{"compound": "GaCsI₃", "space_group": "Pm-3m, no. 221", "method": "r2SCAN+rVV10", "theoretical density [g cm⁻³]": 4.96, "E_hull (compound itself excluded from the hull) [meV atom⁻¹]": 116, "cohesion energy [eV/atom]": 2.62, "density of states at the Fermi level [per eV per atom]": 0.23}
{"compound": "Li₄GeS₄ (lithium orthothiogermanate)", "space_group": "P4₂/nmc, no. 137", "method": "r2SCAN", "calculated energy band gap [eV]": 3.6, "experimental value": "Li4GeS4 (orthorhombic, Pnma): band gap = 4.13 eV"}
{"compound": "IrTa₈", "space_group": "R-3, no. 148", "method": "r2SCAN", "shear modulus [GPa]": 72, "E [GPa]": 196}
{"compound": "K₃HTeO₅", "space_group": "P1, no. 1", "method": "r2SCAN+rVV10", "magnetization M [μ_B/atom]": 0.0}
{"compound": "double perovskite OsScSr₂O₆", "system": "transition: Néel", "method": "r2SCAN fit to orders", "Néel temperature in the mean-field approximation from a fit to the energies of magnetic configurations [K]": 168, "Weiss constant from a fit to ordered spin states [K]": -492, "magnon bandwidth from energy mapping [meV]": 57}
{"compound": "NiPrGe₂", "space_group": "Cmcm, no. 63", "method": "PBE", "shear modulus [GPa]": 48.1, "E [GPa]": 123}
{"compound": "TlMg₅", "space_group": "Cm, no. 8", "system": "NSP calculation", "method": "r2SCAN", "formation energy from the elements [eV/atom]": 0.0}
{"compound": "TlKCs₂Cl₆", "space_group": "Fm-3m, no. 225", "method": "HSE06", "calculated minimum direct energy gap [eV]": 3.80}
{"compound": "Cd₃LiCsO₄", "space_group": "Pm, no. 6", "method": "r2SCAN", "theoretical density [g cm⁻³]": 6.20, "E_hull (compound itself excluded from the hull) [meV atom⁻¹]": 32, "cohesion energy [eV/atom]": 3.22}
{"compound": "RuCsBr₆", "space_group": "F-43m, no. 216", "method": "r2SCAN", "formation energy from the elements [eV/atom]": -0.8}
{"compound": "Cs2NiI6", "space_group": "Fm-3m", "method": "r2SCAN+rVV10", "mean atomic volume [Å³/atom]": 39}
{"compound": "TcVI₆", "space_group": "Pmn2₁, no. 31", "method": "r2SCAN+rVV10", "formation energy from the elements [eV/atom]": -0.5}
{"compound": "TaCr₂O₆", "space_group": "C2/m, no. 12", "method": "r2SCAN+U+rVV10", "formation energy from the elements [eV/atom]": -2.6}
{"compound": "MoUO₄", "space_group": "P2/c, no. 13", "method": "r2SCAN+rVV10", "theoretical density [g cm⁻³]": 8.51, "E_hull (compound itself excluded from the hull) [meV atom⁻¹]": 120, "cohesion energy [eV/atom]": 6.71}
{"compound": "CuMn₂Ge₂O₁₀H₄", "space_group": "P2₁/c, no. 14", "method": "r2SCAN", "magnetization M [μ_B/atom]": 0.0}
{"compound": "Gd2FeI2", "space_group": "P-3m1", "method": "r2SCAN+rVV10", "theoretical density [g cm⁻³]": 6.63, "E_hull (compound itself excluded from the hull) [meV atom⁻¹]": 197, "cohesion energy [eV/atom]": 4.00, "density of states at the Fermi level [per eV per atom]": 0.16}
{"compound": "Ba2ScPaO6", "space_group": "Fm-3m", "method": "PBE", "mean atomic volume [Å³/atom]": 16}
{"compound": "MnYO₄", "space_group": "I4₁/amd, no. 141", "method": "PBE", "theoretical density [g cm⁻³]": 4.30, "E_hull (compound itself excluded from the hull) [meV atom⁻¹]": -39, "cohesion energy [eV/atom]": 5.86}
{"compound": "InAg₂Mg₃Sm₃", "space_group": "P-62m, no. 189", "method": "PBE", "mean atomic volume [Å³/atom]": 25}
{"compound": "HfTiO₄ (hafnium titanate)", "space_group": "C2/m, no. 12", "method": "r2SCAN", "mean atomic volume [Å³/atom]": 13}
{"compound": "ZnKSb", "space_group": "P4/nmm, no. 129", "method": "PBE", "mean atomic volume [Å³/atom]": 30, "experimental value": "ZnKSb (P63/mmc): volume = 31.24 Å³/atom (diffraction)"}
{"compound": "RhTa₂B₂", "space_group": "P4/mnc, no. 128", "method": "PBE", "formation energy from the elements [eV/atom]": -0.7}
{"compound": "AgMg₂Ba", "space_group": "Cmcm, no. 63", "method": "PBE", "formation energy from the elements [eV/atom]": -0.2}
{"compound": "Cr4B11", "space_group": "R3m", "method": "PBE", "magnetization M [μ_B/atom]": 0.0}